First-principles data

SrCuTeF (space group P2_1/m, monoclinic)
functional: hybrid DFT (HSE06)
calculated least direct gap: 2.55 eV

β-cuprous mercuric iodide
functional: hybrid DFT (HSE06)
calculated least direct gap: 1.78 eV
expt.: Cu2HgI4 (I-42m): band gap 1.96 eV (film, optical measurement)